DFT results

compound; space group; case; experimental value; method; remark; result
cupric molybdate-III; -; biaxially strained by +2% in the (001) plane, cell otherwise fixed; -; GGA-PBEsol; -; magnetization M 0.00 μ_B/atom
NaBiTi2O6; P4mm; -; -; GGA-PBEsol; doubtful; conduction-band effective mass 0.86 m_e
Al2Ga4SbPAs4; No. 8; -; -; DD-RSH-CAM+SOC; -; calculated direct gap Eg,dir 1.301 eV
YbCd2P2 (ytterbium cadmium phosphide); No. 164; -; -; DFT-LDA; doubtful: it includes the strain energy of another functional's geometry; ΔHf -0.66 eV atom⁻¹
La-Mn-Al compound LaMn2Al5; No. 139; fixed HfMn2Al5 cell; -; GGA-PBEsol; -; magnetization M 0.00 μ_B/atom
3R-TaS2; R3m; -; -; HSE06+D3(BJ); -; electronic density of states near the Fermi level (within about 0.2 eV) 0.515 states/eV per atom
MgRh2S4; Fd-3m; -; -; vdW-DF2; -; "elastic stiffness c44 42.41 GPa; Poisson's ratio νH in the Hill approximation 0.319; polycrystalline P-wave velocity 5.535 km s⁻¹; polycrystalline transverse sound velocity 2.854 km s⁻¹; ΘD (elastic) 350.1 K"
Al6Si5 (aluminum silicide); No. 167; under uniaxial strain of +2% in the [0001] direction; -; QSGW; -; calculated band-gap energy 0.91 eV
FePbTeO6; No. 162; -; -; r²SCAN; doubtful; magnetization M 0.25 μ_B/atom
NbWTe4 (niobium tungsten telluride); -; free-standing 2D crystal, uniaxially strained in-plane by +0.5%, normal to a shortest lattice vector; -; GGA-PBEsol; -; "electronic density of states near the Fermi level (within about 0.2 eV) 0.715 states/eV per atom; strain energy Es 0.216 meV per atom; uniaxial stress as force per unit width (positive for tension) 0.393 N/m"
Co3IrNi4; P4/mmm; -; -; GGA-PBEsol; -; ΔHf 0.06 eV atom⁻¹
Sc2PbZrO6 (scandium lead zirconium oxide); No. 146; -; -; GGA-PBEsol; -; "strong-absorption edge at α = 10 × 10⁴ cm⁻¹ 3.641 eV; reflectivity at 589 nm 18.86 %; RI at 589 nm 2.535; k at 589 nm 0.000; RI at 193 nm 2.310; k at 193 nm 2.002"
Hf4ZrS6Se4; No. 156; under 0.5 GPa pressure; -; rev-vdW-DF2; -; harmonic mean of the directional hole effective masses 0.306 m_e
Na2FeC5N6H4O3; No. 58; (001) plane strained biaxially by -1%; unstrained Na2FeC5N6H4O3 (Pnnm): highest zone-centre phonon 3630 cm⁻¹ (FTIR); r²SCAN; without LO-TO splitting; highest optical phonon frequency at Γ 3798 cm-1
CH8N4O4Te; No. 2; (100) plane strained biaxially by +2%; -; r2SCAN+D3(BJ); -; "harmonic mean of the directional hole effective masses 2.756 m_e; strain energy Es 0.226 meV per atom; half-trace of the in-plane stress tensor (compression negative) 0.181 GPa"
diindium monoxide; No. 166; -; -; r2SCAN+D3(BJ); -; electronic density of states near the Fermi level (within about 0.2 eV) 0.190 states/eV per atom
SrIr3Ga2; P6/mmm; +2.25% shear strain between [1-100] and [11-20]; -; r²SCAN; doubtful; electronic density of states near the Fermi level (within about 0.2 eV) 0.469 states/eV per atom
Ag7Al; Fm-3m; -; -; PET-OMAD-S (machine-learned potential); without LO-TO splitting; highest optical phonon frequency at Γ 195 cm-1
U-Ru-Ga compound U2RuGa8; No. 123; under uniaxial strain of +1.6% in the [001] direction; -; DFT-LDA; "not the ground state; doubtful"; magnetization M 0.22 μ_B/atom
HgSbAs; No. 156; -; -; GGA-PBEsol; -; ΘD (elastic) 160.1 K
Ba2NiP2; I4/mmm; -; -; HSE; -; largest single-site spin moment (m_max) 1.204 Bohr magnetons
NbMnAs (niobium manganese arsenide); No. 189; -; -; SevenNet-0 (machine-learned potential); not the ground state; lowest zone-centre optic mode frequency (negative when imaginary) 83.89 cm-1
LiMnN (lithium manganese nitride); No. 31; fixed LiFeN cell; -; GGA-PBEsol; -; magnetization M 0.29 μ_B/atom
chalcopyrite zinc silicon diarsenide; -; (110) plane strained biaxially by -1.2%; unstrained ZnSiAs2 (chalcopyrite, I-42d): band gap 1.74 eV (298 K, pseudodirect); HSE; -; calculated band-gap energy 1.69 eV